First-principles data

Mo₂AsB (space group P-6m2, No. 187), at the lattice parameters of Mo₂AsP by PBEsol+SOC → density of states within about 0.2 eV of the Fermi level 0.472 states/eV per atom, mean Fermi velocity 3.896 10⁵ m/s
TiTaVC₃ (space group I4mm, No. 107), at the lattice parameters of TiTaNbC₃ by PBEsol → density of states within about 0.2 eV of the Fermi level 0.484 states/eV per atom, Drude plasma energy (mean over directions) 5.136 eV, Drude plasma energy (in the basal plane) 5.114 eV, Drude plasma energy (along c) 5.179 eV, resistivity times mean free path, ρλ (mean over directions) 9.076 10⁻¹⁶ Ω m², resistivity times mean free path, ρλ (in the basal plane) 9.284 10⁻¹⁶ Ω m²
PtCoO₂ (space group R-3m, No. 166) by WC → density of states within about 0.2 eV of the Fermi level 0.190 states/eV per atom, mean Fermi velocity 5.905 10⁵ m/s
ScMgGe (space group P63mc), on the lattice of ScAuGe by PBEsol → density of states within about 0.2 eV of the Fermi level 0.560 states/eV per atom
B2 RuAl (space group Pm-3m) by RPBE → density of states within about 0.2 eV of the Fermi level 0.830 states/eV per atom, mean Fermi velocity 5.331 10⁵ m/s, shear modulus (Hill average) 105.0 GPa, Young's modulus (Hill average) 266.6 GPa, elastic constant C11 302.7 GPa, elastic constant C12 138.3 GPa; vs observed: shear modulus = 106 GPa (polycrystal, experimental column of Table 8), Young's modulus = 271 GPa (polycrystal, experimental column of Table 8)
LaSi₂ (space group I4/mmm, No. 139) by PBE → density of states within about 0.2 eV of the Fermi level 0.415 states/eV per atom, mean Fermi velocity 7.201 10⁵ m/s
perovskite-type ScRh₃B by PBE → density of states within about 0.2 eV of the Fermi level 0.676 states/eV per atom
TiAl₂Ru₃ (space group P4/mmm, No. 123) by LDA → density of states within about 0.2 eV of the Fermi level 0.669 states/eV per atom
NbIr (space group Pmma, No. 51), at the lattice parameters of WIr by LDA → density of states within about 0.2 eV of the Fermi level 0.891 states/eV per atom
BaSi (space group Cmcm, No. 63) by PBE+D3(BJ) → density of states within about 0.2 eV of the Fermi level 0.324 states/eV per atom
blue gold (AuIn₂), under 1 GPa pressure by optB88-vdW → density of states within about 0.2 eV of the Fermi level 0.342 states/eV per atom, mean Fermi velocity 11.85 10⁵ m/s
SnCu₂Sb (space group P-6m2, No. 187) by PBEsol → density of states within about 0.2 eV of the Fermi level 0.384 states/eV per atom, mean Fermi velocity 8.456 10⁵ m/s, Drude plasma energy (mean over directions) 7.234 eV, Drude plasma energy (in the basal plane) 7.577 eV, Drude plasma energy (along c) 6.493 eV, resistivity times mean free path, ρλ (mean over directions) 9.836 10⁻¹⁶ Ω m²
Pt2Si (space group I4/mmm), at 1.5 GPa by PBE → density of states within about 0.2 eV of the Fermi level 0.247 states/eV per atom, mean Fermi velocity 10.52 10⁵ m/s
Ag (space group Fm-3m, No. 225), sheared by +4.5% between the [110] and [001] axes by AM05 → density of states within about 0.2 eV of the Fermi level 0.260 states/eV per atom, mean Fermi velocity 14.16 10⁵ m/s, Drude plasma energy (mean over directions) 9.213 eV, resistivity times mean free path, ρλ (mean over directions) 8.360 10⁻¹⁶ Ω m², shear stress 1.873 GPa; vs observed: unstrained Ag (Fm-3m): plasma energy = 9.12 eV (Drude model)
NbWRhAl (space group P4mm, No. 99) by PBEsol → density of states within about 0.2 eV of the Fermi level 0.755 states/eV per atom, mean Fermi velocity 3.010 10⁵ m/s, Drude plasma energy (mean over directions) 4.169 eV, Drude plasma energy (in the basal plane) 4.628 eV, Drude plasma energy (along c) 3.050 eV, resistivity times mean free path, ρλ (mean over directions) 10.79 10⁻¹⁶ Ω m²
AlB2-type YB₂ (space group P6/mmm, No. 191), -0.75% equibiaxial strain in (10-10) by PBE → density of states within about 0.2 eV of the Fermi level 0.318 states/eV per atom, mean Fermi velocity 6.036 10⁵ m/s
In₂GaAs₃ (space group P-3m1, No. 164) by LDA (remark: doubtful) → density of states within about 0.2 eV of the Fermi level 0.500 states/eV per atom
MoAl₂ (space group P6/mmm, No. 191) by r2SCAN → density of states within about 0.2 eV of the Fermi level 0.559 states/eV per atom
Cu3Au-type PdCu₃ by PBEsol → density of states within about 0.2 eV of the Fermi level 0.382 states/eV per atom, shear modulus (Hill average) 56.46 GPa, Young's modulus (Hill average) 153.3 GPa, elastic constant C11 223.1 GPa, elastic constant C12 157.4 GPa, elastic constant C44 81.18 GPa
rocksalt LuN by WC → density of states within about 0.2 eV of the Fermi level 0.041 states/eV per atom
LuTl₃ (space group Pm-3m, No. 221) by PBEsol (remark: doubtful) → density of states within about 0.2 eV of the Fermi level 0.436 states/eV per atom, mean Fermi velocity 7.532 10⁵ m/s
LuZnSn (space group F-43m, No. 216) by optB88-vdW → density of states within about 0.2 eV of the Fermi level 0.561 states/eV per atom, mean Fermi velocity 6.042 10⁵ m/s
CaZn₂Sb₂ (space group P-3m1, No. 164), -0.5% equibiaxial strain in (0001) by optB86b-vdW → density of states within about 0.2 eV of the Fermi level 0.040 states/eV per atom, energy relative to the unstrained cell 0.354 meV/atom, mean in-plane stress, positive in tension -0.488 GPa
CaSn2Ge2 (space group P-3m1) by r2SCAN → density of states within about 0.2 eV of the Fermi level 0.270 states/eV per atom
Li₂AuSn (space group F-43m, No. 216), under 8 GPa pressure by WC → density of states within about 0.2 eV of the Fermi level 0.229 states/eV per atom, mean Fermi velocity 11.19 10⁵ m/s
AgAl₃ (space group Pm-3m, No. 221) by LDA → density of states within about 0.2 eV of the Fermi level 0.338 states/eV per atom, mean Fermi velocity 12.93 10⁵ m/s
HfWCN (space group P3m1, No. 156) by r2SCAN → density of states within about 0.2 eV of the Fermi level 0.372 states/eV per atom, mean Fermi velocity 3.622 10⁵ m/s, Drude plasma energy (mean over directions) 3.652 eV, Drude plasma energy (in the basal plane) 4.384 eV, Drude plasma energy (along c) 1.254 eV, resistivity times mean free path, ρλ (mean over directions) 15.51 10⁻¹⁶ Ω m²
Zr₂RuN (space group P6₃/mmc, No. 194) by LDA → density of states within about 0.2 eV of the Fermi level 0.410 states/eV per atom
hexagonal close-packed Os, -1.6% equibiaxial strain in (0001) by optB86b-vdW → density of states within about 0.2 eV of the Fermi level 0.593 states/eV per atom, mean Fermi velocity 8.098 10⁵ m/s, Drude plasma energy (mean over directions) 8.760 eV, Drude plasma energy (in the basal plane) 8.345 eV, Drude plasma energy (along c) 9.536 eV, resistivity times mean free path, ρλ (mean over directions) 5.360 10⁻¹⁶ Ω m²
K (space group Fm-3m, No. 225) by vdW-DF2 → density of states within about 0.2 eV of the Fermi level 0.703 states/eV per atom, mean Fermi velocity 8.295 10⁵ m/s, elastic constant C11 4.66 GPa, elastic constant C12 6.33 GPa, elastic constant C44 3.63 GPa
Al (space group Fm-3m, No. 225) by PBE → density of states within about 0.2 eV of the Fermi level 0.380 states/eV per atom, mean Fermi velocity 15.13 10⁵ m/s
CaF2-type PtGa₂ by PBE → density of states within about 0.2 eV of the Fermi level 0.418 states/eV per atom, mean Fermi velocity 9.900 10⁵ m/s